DFT results

DFT (r2SCAN) gives orthorhombic ScLaO3 (+0.8% equibiaxial strain in (001)) (remark: without LO-TO splitting) a highest optical phonon frequency at Γ of 659 cm⁻¹.

DFT (r2SCAN) predicts that the terbium ruthenium boride TbRu2B2 (I4/mmm, tetragonal) (-1% strain applied along the [110] axis) has a total magnetic moment per atom of 1.23 Bohr magnetons per atom.

vdW-DF3-opt1 predicts that Cu2ZnSnS4 (I-4) (+3.6% biaxial strain in the (001) plane) has an average volume per atom of 20.1 Å³ per atom. Experiment gives unstrained Cu2ZnSnS4 (I-4) a volume of 20.02 Å³/atom (293 K, diffraction).

DFT-PBEsol predicts that the gallium aluminum indium phosphide Ga2Al4InP7 (Cm, monoclinic) has an average volume per atom of 21.0 Å³ per atom.

hybrid DFT (HSE06) gives HfSH2 (R3m, rhombohedral) a formation energy of -0.98 eV atom⁻¹.

HISS gives BaAs2Bi (C2/m, monoclinic) an average volume per atom of 31.4 Å³ per atom.

TASK predicts that Al2TeSSe (Cc, monoclinic) has a direction-averaged hole mass m_h (harmonic mean) of 0.734 m_0.

PET-MAD-S 1.6 (machine-learned potential) gives ScTa5 intermetallic (Cmmm, orthorhombic) an average volume per atom of 18.7 Å³ per atom.